Computed values

At the DFT (PBEsol) level, the point defect Ca_Mg in rhombohedral Mg2TiIn3S8 (space group R-3m) (1-in-4 replacement) shows a substitution energy E_sub of -0.83 eV.

According to r2SCAN+D3(BJ), a neutral Ga vacancy in CaGa2O4 (space group Fd-3m) (28-atom cell) has a cell spin magnetic moment of 3 μ_B and a maximum local spin moment of 0.486 μ_B.

At the DFT (PBEsol) level, the (010) monoclinic Na2HgF4 surface (space group C2/m) (5.1 Å slab) shows a CBM depth below vacuum of 3.79 eV.

According to DFT (PBEsol), the point defect V_Sc^× in monoclinic ScHf2ZrN4 (space group P2/m) (32-atom supercell, referenced to the pure elements) has a formation enthalpy of 3.71 eV.

According to r2SCAN meta-GGA, the point defect Li_i^× in alpha-CaB2H8 (space group Fddd) (44-atom simulation cell) has a displacement d_max of the most displaced host atom of 0.408 Å.

At the HSE06 hybrid DFT level, the (11-20) hexagonal LiBaBi surface (space group P6_3/mmc) (5.0 Å slab) shows a calculated VBM–CBM gap of 0.93 eV.

According to SevenNet-l3i5+D3(BJ) (machine-learned potential), Bi substituting for Mo (next to 5 S and 1 Te) in W2Mo2S7Te (space group Pm) (1 in 4) has a substitution energy E_sub of 4.23 eV.

At the PET-MAD-S 1.6 (machine-learned potential) level, the (101) surface of W3B2 (space group P4/mbm) (5.6 Å film) shows a surface energy γ of 3.54 J/m2.

At the HSE06 hybrid DFT level, AgCu7 (space group I4/mmm) shows a DOS within ~0.2 eV of E_F of 0.235 states/eV per atom.

According to TPSS, the (001) face of chlorargyrite (silver chloride) (13.6 Å slab) has a CBM depth below vacuum of 4.27 eV. In the lab, AgCl (Fm-3m) shows an electron affinity of 3 eV.

At the OFR2 level, the point defect Sr_Y in tetragonal Mg3La4Y (space group P4/mmm) (1-in-4 replacement) (remark: doubtful: it includes the strain energy of another functional's geometry) shows a substitution energy E_sub of 0.38 eV.

At the HSE06 hybrid DFT level, the (001) monoclinic iron chromium sulfide surface (space group C2/m) (10.2 Å slab) (remark: doubtful: the result may have an error that comes from the set-up or the analysis) shows a workfunction of 5.08 eV.

At the r2SCAN meta-GGA level, orthorhombic CsRbAs3 (space group Fmmm) shows a volume per atom of 38.4 Å³ per atom.

At the BLYP level, the point defect Os_i^× in trigonal BaOsFeO6 (space group P312) (27-atom simulation cell) (remark: doubtful) shows a DOS within ~0.4 eV of E_F of 0.471 states/eV per atom, a spin polarization ratio near the Fermi energy of -4.33 %, a cell spin magnetic moment of 8.771 μ_B and a maximum local spin moment of 3.397 μ_B.

According to MACE-MPA-0 (machine-learned potential), the point defect V_Y^× in tetragonal BaYSe2F (space group P4/mmm) (30-atom supercell, referenced to the pure elements) has a formation enthalpy of 4.90 eV.

According to r2SCAN meta-GGA, a neutral La-on-Tl antisite (site 1 of 2) in RbLaTl2I6 (space group R3) (30-atom cell) has a cell spin magnetic moment of 2 μ_B and a maximum local spin moment of 0.475 μ_B.

At the r2SCAN meta-GGA level, a neutral Mg vacancy in MgPd5Zn2 (space group I4/mmm) (32-atom cell) shows a DOS within ~0.4 eV of E_F of 0.405 states/eV per atom.

According to r2SCAN meta-GGA, the point defect Y_Ca (6-fold site) in tetragonal Ca3Cu2 (space group P4/mbm) (1-in-18 replacement) has a cell length a of 7.760 Å, a unit-cell edge length c of 4.314 Å, an average of the 6 shortest interatomic distances from the doping site of 3.034 Å and a relative variation of the volume per atom of -0.704 %.

At the r2SCAN meta-GGA level, the point defect Mg_Zn (site 2 of 2) in hexagonal Sr4Pd5Zn3 (space group P-6m2) (1-in-9 replacement) shows a DOS within ~0.4 eV of E_F of 0.367 states/eV per atom.

At the HSE06 hybrid DFT level, the (100) orthorhombic Sc3NiC4 surface (space group Immm) (3.4 Å slab) (remark: doubtful: it includes the strain energy of another functional's geometry) shows a surface energy γ of 1.93 J/m2.

At the HSE06 hybrid DFT level, the point defect S_Se (site 1 of 3) in orthorhombic ordered Cd0.75Hg0.25Se (space group Pmn2_1) (1-in-16 replacement) shows a calculated width of the largest electronic gap close to E_F of 1.136 eV and a calculated gap between the highest occupied and lowest unoccupied levels of 1.136 eV.

According to DFT-LDA, the point defect V_Ca^× in hexagonal CaC6 (space group P6_3/mmc) (supercell of 42 atoms, under calcium-rich conditions) (remark: doubtful: it includes the strain energy of another functional's geometry) has a formation enthalpy of 1.23 eV.

At the WC level, a 2D sheet of LaH2Cl shows a CBM depth below vacuum of 3.98 eV.

At the HSE06 hybrid DFT level, the (100) tetragonal Y5Sn3 surface (space group I4/mcm) (11.9 Å slab) shows a calculated VBM–CBM gap of 0.00 eV.

At the HSE06 hybrid DFT level, monoclinic Cu2GaBS4 (space group C2) shows a calculated VBM–CBM gap of 3.13 eV.

According to SevenNet-0+D3(BJ) (machine-learned potential), δ-phase Y4Zr3O12 (remark: without LO-TO splitting) has a highest optical phonon frequency at Γ of 716 1/cm.

According to DFT (PBEsol), the point defect V_Ir^× (site 1 of 3) in orthorhombic Ta3Ir5 (space group Cmmm) (32-atom simulation cell) has a DOS within ~0.4 eV of E_F of 0.701 states/eV per atom.

According to vdW-DF2, the (110) monoclinic Mg3Pb4Se7 surface (space group C2/m) (8.0 Å slab) has a CBM depth below vacuum of 3.27 eV.

At the DFT-LDA level, monoclinic HfTi2TaS2Te5Se (space group Pm) shows a DOS within ~0.4 eV of E_F of 0.494 states/eV per atom.

According to GAM, orthorhombic NaAg3ZrSe2S2 (space group Cmm2) has an incompressibility of 22 GPa.

At the HSE12s level, tetragonal Sc2Rh5CuB2 (space group P4/mbm) shows a DOS within ~0.4 eV of E_F of 0.348 states/eV per atom.

According to r2SCAN meta-GGA, Ba2InReO6 (space group Fm-3m) has a cell length a of 8.245 Å. Experimentally, it has a = 8.258 Å.